compound & symmetry & experimental value & method & volume [Å³ per atom] \\
\hline
Ba2P2Se6 & P21/c & volume 28.68 Å³/atom (diffraction) & r2SCAN+rVV10 & 29 \\